{"compound": "rhombohedral cobalt cadmium oxide (CoCdO3)", "space_group": "R-3", "method": "PBEsol", "net magnetization [μ_B/atom]": 0.20}
{"compound": "Ca6BiSiN2", "space_group": "Fm-3m", "method": "LDA", "formation energy from the elements [eV per atom]": -1.05}
{"compound": "monoclinic ordered AlSe0.5S0.5", "space_group": "Cm", "method": "PBEsol+D3(BJ)", "formation energy from the elements [eV per atom]": -0.79}
{"compound": "trigonal intermetallic CoNi2", "space_group": "P-3m1", "system": "[1-100]–[0001] shear strain: +2.25%", "method": "MEAM (force field)", "elastic strain energy [meV per atom]": 1.377, "shear stress σ_s [GPa]": 1.774}
{"compound": "tetragonal barium zirconium titanium oxide (Ba2ZrTiO6)", "space_group": "P4/mmm", "system": "+1.2% uniaxial strain parallel to [110]", "method": "PBE", "calculated E_g [eV]": 1.77, "lab value": "unstrained Ba2ZrTiO6 (alloy, Pm-3m): band gap 3.3 eV (diffuse reflectance)"}
{"compound": "Ta5VN3", "space_group": "Cm", "method": "MACE-MPA-0 (machine-learned potential)", "remark": "without LO-TO splitting", "highest-frequency Γ mode without LO–TO splitting [cm-1]": 557}
{"compound": "rhombohedral PbZn4SeTe4", "space_group": "R3m", "method": "PBEsol", "average volume per atom [Å³/atom]": 29.5}
{"compound": "monoclinic BaZnOSe", "space_group": "Pm", "method": "PBE", "average volume per atom [Å³/atom]": 23.2}
{"compound": "orthorhombic intermetallic AgSn3", "space_group": "Cmmm", "method": "r²SCAN", "formation energy from the elements [eV per atom]": 0.24}
{"compound": "monoclinic magnesium cadmium zinc oxide (MgCdZn2O4)", "space_group": "Pm", "system": "+2.4% uniaxial strain parallel to [010]", "method": "PBE", "d_max from Mg to its first coordination shell [Å]": 2.037, "mean transverse strain ε_trans [%]": -0.832}
{"compound": "Cu2CdSnO4", "space_group": "P-3m1", "system": "at 8 GPa", "method": "PBEsol", "remark": "doubtful", "D(E) averaged from about 0.2 eV below to about 0.2 eV above E_F [states/eV per atom]": 0.395}
{"compound": "SnSi7", "space_group": "P-4m2", "method": "PBEsol", "average volume per atom [Å³/atom]": 21.6}
{"compound": "Cr2F3Cl3", "system": "nanosheet, in-plane uniaxial ε = +2.4%, ⊥ shortest lattice translation, other dimensions kept constant", "method": "PBEsol", "remark": "doubtful", "electron affinity χ [eV]": 4.86}
{"compound": "tetragonal zinc tin oxide (ZnSn5O6)", "space_group": "P4mm", "method": "PBE+D3(BJ)", "electron effective mass m* [mₑ]": 0.36}
{"compound": "Ni2GeSi", "space_group": "P21/m", "method": "PBEsol", "unit-cell edge length a [Å]": 5.181, "unit cell dimension b [Å]": 3.412, "unit cell dimension c [Å]": 5.642, "theoretical density [g cm⁻³]": 7.264, "avg. NN distance r_NN [Å]": 2.290, "lattice angle β of the conventional cell [deg]": 90.08}
{"compound": "Gd3Pt4Al2Ge2", "space_group": "Cmcm", "method": "PBE+U", "largest atomic spin magnetic moment [Bohr magnetons]": 6.960}